Simulation summary

Crystal  Symmetry  expt.  Functional  Result
yellow-phase CsSnI3  -  volume = 43.59 Å³/atom (300 K, diffraction)  revPBE  volume 52 Å³ per atom
potassium indium selenide KInSe2  C2/c, monoclinic  -  HSE06  formation energy -1.1 eV per atom